First-principles data

Task: estimate the DD-r2SCANH result for cubic perovskite CsYbBr3 (remark: 4f levels left out).
Answer: calculated width of the largest electronic gap close to EF 6.909 eV and calculated HOMO-LUMO energy gap ΔEHL 6.909 eV

Task: estimate the MN15 result for Cl on the N site in pyrite-type GeN2 (12.5% Cl).
Answer: calculated width of the largest electronic gap close to EF 4.327 eV and calculated HOMO-LUMO energy gap ΔEHL 4.327 eV

Q: What does HSE06 give for Pt on the Zr site in monoclinic ZrO2 (1 in 8)?
A: The calculated width of the largest electronic gap close to EF is 3.908 eV and the calculated HOMO-LUMO energy gap ΔEHL is 3.908 eV.
Experiment gives undoped ZrO2 (P21/c) a band gap of 5.5 eV.

Q: What does GW (G0W0 from r2SCAN) give for a neutral Ca vacancy (next to 1 As, 3 Br and 2 P) in Ca4PAsBr2 (P2/m) (32-atom cell)?
A: The calculated width of the largest electronic gap close to EF is 1.624 eV and the calculated HOMO-LUMO energy gap ΔEHL is 1.016 eV.

Q: What does r2SCAN+D3(BJ) give for Mg2SnGeN4 (Pc)?
A: The calculated width of the largest electronic gap close to EF is 2.309 eV and the calculated HOMO-LUMO energy gap ΔEHL is 2.309 eV.

Task: estimate the HISS result for P on the N site (site 4 of 5) in ScInAl2N4 (R-3m) (3.12% P).
Answer: calculated width of the largest electronic gap close to EF 2.479 eV and calculated HOMO-LUMO energy gap ΔEHL 2.479 eV

Q: What does sX-LDA give for MgCd2HgTe4 (Pm)?
A: The calculated width of the largest electronic gap close to EF is 1.001 eV and the calculated HOMO-LUMO energy gap ΔEHL is 1.001 eV.

Task: estimate the HSE06 result for a neutral N vacancy (next to 4 Sc) in CaSc2SiN4 (Cmcm) (48-atom cell).
Answer: calculated width of the largest electronic gap close to EF 1.225 eV and calculated HOMO-LUMO energy gap ΔEHL 0.000 eV